Computed values

Li2SbNbO6 (space group No. 148) (-1% strain applied along the [11-20] axis) was studied in r²SCAN, where its computed E_gap equals 3.38 eV.
cesium hexafluorobromate(V) (CsBrF6) (space group No. 148) was studied in PBE0@PBE, where its computed direct band gap equals 6.098 eV.
Within GGA-PBEsol, IrSrBaO4 (space group No. 107) is found to have an E_form of -2.03 eV per atom.
NiPd2PtSi2 (space group No. 156) was studied in PET-OMat-S (machine-learned potential) (remark: without LO-TO splitting), where its ω_max(Γ) equals 343 cm^-1.
Ru2B3 (space group No. 194) was studied in GGA-PBEsol, where its volume equals 9.2 Å³/atom. Experiment gives it a volume of 9.36 Å³/atom (diffraction).
sodium tetrathioarsenate (Na3AsS4) (space group No. 114) (biaxial ε_∥ = -1.2%, (100) plane) was studied in PBE+D3(BJ), where its computed direct band gap equals 1.100 eV.
Ti3SrBa2O9 (space group No. 65) (P = 5 GPa) was studied in GGA-PBE, where its electron band mass equals 0.56 m₀.
Within GGA-PBE, PdCo (space group No. 166) (under biaxial strain of +1.5% in the (10-10) plane, other dimensions fixed) is found to have a total magnetic moment per atom of 1.11 μ_B/atom. Experimentally, unstrained PdCo (Fm-3m) has a saturation moment per atom of 1.16 μB (extrapolated to 0 K and infinite field, magnetic induction).